Q: What does PBE give for NiCl3 (Fdd2, #43)?
A: The volumetric mass density is 3.01 g/cm3, the formation energy ΔE_cp relative to the most competing phases is 7 meV per atom and the cohesive energy per atom is 2.78 eV/atom.

Q: What does r2SCAN give for Nb3Fe3Be2B (P-62m)?
A: The cell volume per atom is 11.8 Å3/atom.

Task: estimate the r²SCAN+rVV10 result for ThI2Br2 (I4_1md, #109).
Answer: magnetic moment 0.00 μ_B/atom

Task: estimate the r2SCAN result for BaAgF4 (I4/mcm, #140).
Answer: largest local moment 0.57 μ_B, magnetisation μ_0M 0.00 T and energy advantage of parallel spin alignment over the best alternative arrangement -2 meV per magnetic atom

Q: What does r²SCAN+rVV10 give for YRhIn (P-62m)?
A: The magnetic moment is 0.00 μ_B/atom.

Task: estimate the r2SCAN result for AlCaLi (Imma, #74).
Answer: ΔH_f -0.19 eV/atom

Q: What does r²SCAN+rVV10 give for Au2Hg3S4 (C222, #21)?
A: The ΔH_f is -0.09 eV/atom.

Q: What does a learned potential, on a structure that the potential relaxed and DFT didn't give for GaAlB2S6 (P1)?
A: The MLIP-relaxed volume (no DFT relaxation) is 19.55 Å3/atom, the ΔE_f with both energy and relaxation from an ML potential instead of DFT is -0.721 eV/atom and the ML-potential decomposition energy (negative if stable, structure relaxed by the potential and not by DFT) is 85 meV per atom.

Task: estimate the HSE06 result for MgThSe3 (Pnma).
Answer: computed band gap E_g 2.41 eV

Q: What does r2SCAN give for Mn2Zn2N (P4/mmm)?
A: The largest local moment is 3.17 μ_B, the magnetisation μ_0M is 0.00 T, the magnitude of the spin polarisation of the Fermi-level density of states is 0.0 % and the energy advantage of parallel spin alignment over the best alternative arrangement is -46.6 meV per magnetic atom.

Q: What does r2SCAN give for Mn2BaN2 (P-3m1, #164)?
A: The largest local moment is 3.36 μ_B, the magnetisation μ_0M is 0.00 T, the magnitude of the spin polarisation of the Fermi-level density of states is 0.0 % and the energy advantage of parallel spin alignment over the best alternative arrangement is -502 meV per magnetic atom.

Task: estimate the HSE06 result for PbAsF7 (P-1, #2).
Answer: computed band gap E_g 6.03 eV

Task: estimate the PBE result for Al2CaBaO5 (P4/mmm, #123).
Answer: cell volume per atom 12.1 Å3/atom

Q: What does r2SCAN give for CdAu2PtCa4 (P4/mmm, #123)?
A: The magnetic moment is 0.00 μ_B/atom.

Q: What does r²SCAN+U give for Ni3TeO6 (R-3, #148)?
A: The volumetric mass density is 6.10 g/cm3 and the formation energy ΔE_cp relative to the most competing phases is 47 meV per atom.

Task: estimate the r²SCAN+U result for VSr2Sb3O12 (P2, #3) (spin-unpolarized).
Answer: volumetric mass density 5.12 g/cm3

In experiments on Bi2YO4Cl (P4/mmm), the volume is 16.46 Å³/atom (diffraction).
Q: What does HSE06+D3 give for Bi2YO4Cl (P4/mmm, #123)?
A: The cell volume per atom is 15.9 Å3/atom.

Q: What does r2SCAN give for NiRb2H4 (I4/mmm, #139)?
A: The cell volume per atom is 19.8 Å3/atom.

Q: What does r²SCAN+U give for Fe3CaO5 (Cmcm, #63)?
A: The magnetic moment is 0.00 μ_B/atom.

Task: estimate the r²SCAN+U result for Sr4NiTaO8 (Imma) (remark: the magnetic order is undecided).
Answer: largest local moment 1.24 μ_B, magnetisation μ_0M 0.06 T and energy advantage of parallel spin alignment over the best alternative arrangement 0.0 meV per magnetic atom

Task: estimate the PBE result for Pt3La7 (P6_3mc, #186).
Answer: ΔH_f -0.77 eV/atom

Task: estimate the r2SCAN result for the (10-12) facet of SnCuY (P6_3mc, #186).
Answer: surface energy per unit area 1.21 J/m²

Task: estimate the r²SCAN+rVV10 result for Rb2NaAu3Bi2 (P21/m).
Answer: cell volume per atom 30.4 Å3/atom

Task: estimate the r2SCAN result for Th3PbO7 (P2_1/m, #11).
Answer: volumetric mass density 9.62 g/cm3 and cohesive energy per atom 7.28 eV/atom